Calculated properties

Compound	Space group	Case	Functional	Atomic volume [Å³/atom]	observed
TaAgAl	Imma	-	EAM (force field)	17	-
MgZnSn2As4	I-4	-	PBEsol+D3(BJ)	26	-
NiIn6	P4/mmm	-	r²SCAN	23	-
AlSb	P6_3/mmc	-	rMS-RPBEl	24	AlSb (F-43m): volume = 28.86 Å³/atom (diffraction)
Pd5Sn7	I4mm	-1.5% uniaxial strain along [100]	PET-OMat-S (machine-learned potential)	22	-
Pd2Cu2Sn	I4mm	-	PBEsol	15	-
RbRhO2	R-3m	-	PET-MAD-S 1.6+D3(BJ) (machine-learned potential)	13	-
MgCdSeTe	R3m	at 2 GPa	r²SCAN	29	-
BaCoNiP2	I-4m2	-	r²SCAN	18	-
Li2AgZn	P4/mmm	at 6 GPa	SOGGA	13	-
LiSc2NbO6	R3	-	r²SCAN	12	-
LiIrSe2	R-3m	-	PBEsol	18	-